DFT results

When bulk ZrSi (B27, Pnma) is measured, the band gap is 0 eV (metallic, no gap). According to DFT-PBEsol, the (100) facet of α-zirconium monosilicide (No. 62) (slab thickness = 6.9 Å) has a computed energy gap of 0.00 eV.
As measured, SnS2 (hexagonal, P-3m1) has a band gap of 2.3 eV. At the HSE06@PBE level, SnS2 (P42/nmc) shows a computed energy gap of 1.83 eV.
Measurements on bulk AlP (F-43m) find a band gap of 2.45 eV (300 K, indirect absorption edge). According to DFT-PBEsol, the (10-10) facet of wurtzite aluminum phosphide (slab thickness = 6.7 Å) has a computed energy gap of 1.79 eV.
At the MS2 level, a (001) film of PbSe (about 9 Å thick) shows a computed energy gap of 0.91 eV.
Measurements on bulk Nb3B2 (P4/mbm) find a band gap of 0 eV (metallic, no gap). At the DFT-PBEsol level, the (100) surface of Nb3B2 (P4/mbm) (9.3 Å film) shows a computed energy gap of 0.00 eV.
According to DFT (r2SCAN), a sheet of WMoTe2S2 has a computed energy gap of 1.41 eV.
Experiment gives Fe2As (P4/nmm) a band gap of 0 eV (metallic, no gap). At the WC level, diiron arsenide (No. 129) shows a computed energy gap of 0.00 eV.
At the DFT-PBE level, Sc2S2Se (No. 119) shows a computed energy gap of 0.28 eV.
At the DFT (LDA) level, HfZr2C3 (No. 71) shows a computed energy gap of 0.00 eV.
At the DFT-PBE level, FeGa2F9 (No. 164) (remark: doubtful) shows a computed energy gap of 1.70 eV.
As measured, bulk HfO2 (monoclinic, P21/c) has a band gap of 6.0 eV (approximate). According to r2SCAN+D3(BJ), the (001) surface of monoclinic HfO2 (P21/c) (7.9 Å film) has a computed energy gap of 4.71 eV.
At the rVV10 level, InCr3O4Cl4 (Pmm2) shows a computed energy gap of 0.91 eV.
According to hybrid DFT (HSE06), LaMn2Ir2As12 (No. 12) has a computed energy gap of 0.00 eV.
According to DFT-PBE, the (010) surface of LiCoF4 (P21/c) (7.2 Å film) (remark: not the ground state) has a computed energy gap of 0.26 eV.
According to DFT-PBEsol, Pd3Pb (Pm-3m) has a computed energy gap of 0.00 eV.
When GaTe (C2/m) is measured, the band gap is 1.67 eV (nanostructure, 4 layers, room-temperature photoluminescence peak). According to HSE06@PBE, an atomically thin sheet of ε-gallium telluride (No. 187) (3L) has a computed energy gap of 1.10 eV.
At the DFT (LDA) level, the (11-20) facet of MnFe3 (No. 187) (slab thickness = 3.7 Å) (remark: doubtful) shows a computed energy gap of 0.00 eV.
At the hybrid DFT (HSE06) level, La3YO6 (Pm) shows a computed energy gap of 5.34 eV.
At the HSE03 level, a sheet of Sn3Se4S2 shows a computed energy gap of 1.56 eV.
At the WC level, an atomically thin sheet of SnPtSe3S shows a computed energy gap of 0.94 eV.
Experiment gives Si3N4 (amorphous) a band gap of 5.0 eV (298 K). According to DFT-PBE, β-silicon nitride (No. 176) has a computed energy gap of 4.32 eV.
According to hybrid DFT (HSE06), AlGaAs2 (P3m1) has a computed energy gap of 1.58 eV.
At the DFT-PBEsol level, the (11-20) facet of VNbC2 (No. 187) (slab thickness = 6.1 Å) shows a computed energy gap of 0.00 eV.
According to DFT-PBEsol, the (11-20) facet of Li3AgPCl (No. 160) (slab thickness = 14.2 Å) has a computed energy gap of 1.52 eV.
According to DFT (r2SCAN), Lu2AlGaB8 (No. 38) has a computed energy gap of 0.00 eV.
Experiment gives SiC (F-43m) a band gap of 2.39 eV (3C, 298 K). According to GW (G0W0@PBE), β-silicon carbide has a computed energy gap of 2.08 eV.
According to HSE06@PBE, the (010) facet of Al3PAsSb (No. 8) (slab thickness = 4.1 Å) has a computed energy gap of 2.53 eV.
According to DFT (LDA), the (100) facet of InGaSeTe (No. 5) (slab thickness = 8.4 Å) has a computed energy gap of 0.88 eV.
In experiments on CrCl3 (C2/m), the band gap is 2.68 eV (film, 1 layer, 4.3 K, scanning tunnelling spectroscopy). At the rev-vdW-DF2 level, an atomically thin sheet of monoclinic chromium(III) chloride (1L) shows a computed energy gap of 1.77 eV.
At the DFT-PBEsol level, In2AlP2As (No. 8) shows a computed energy gap of 0.87 eV.
Experimentally, bulk CoS2 (Pa-3) has a band gap of 0 eV (a metal, no gap). At the DFT-PBE level, the (001) surface of CoS2 (Pa-3) (8.1 Å film) shows a computed energy gap of 0.00 eV.
At the HSE06@PBE level, an atomically thin sheet of In4TeSeS2 (No. 8) (1L) shows a computed energy gap of 2.13 eV.